Calculated properties

PBE run on Sr4AgCuO8 (space group C2/m), (001) plane strained biaxially by -1.5% finished: maximum distance from O to its first-shell neighbors = 2.081 angstrom, ε⊥ (normal to the (001) plane) = 1.130 %
optB88-vdW run on rutile iridium dioxide finished: bulk elastic modulus = 276 GPa
PBEsol run on WNbCN (space group Pmm2) finished: mass per unit volume = 11.95 g/cc, mean NN distance = 2.186 angstrom, a-axis length = 2.918 angstrom, cell length b = 5.685 angstrom, length of lattice vector c = 5.071 angstrom, mean distance d_avg of the 6 nearest atoms from the W site = 2.187 angstrom
r2SCAN run on Ga4I7 (space group R-3m), lattice parameters set to Ga4Br7 values finished: mean NN distance = 2.698 angstrom, first-shell ⟨d⟩ at the I site = 2.577 angstrom
CHGNet 0.3.0 (machine-learned potential) run on Al3As2PO12 (space group C2), +1.6% uniaxial strain along [001] finished: average volume per atom = 15 A^3/atom
PBE run on Mg3N2O8 (space group P21/c), -1% uniaxial strain along [001] finished: average volume per atom = 11 A^3/atom
PBE run on ZnGeN2 (zinc germanium nitride) (space group Ima2) finished: average volume per atom = 14 A^3/atom [measured: ZnGeN2 (Pna21): volume = 11.40 Å³/atom (diffraction)]
PBEsol run on SrVBi2 (space group I4/mmm), (001) plane strained biaxially by -0.5% finished: ε⊥ (normal to the (001) plane) = 0.572 %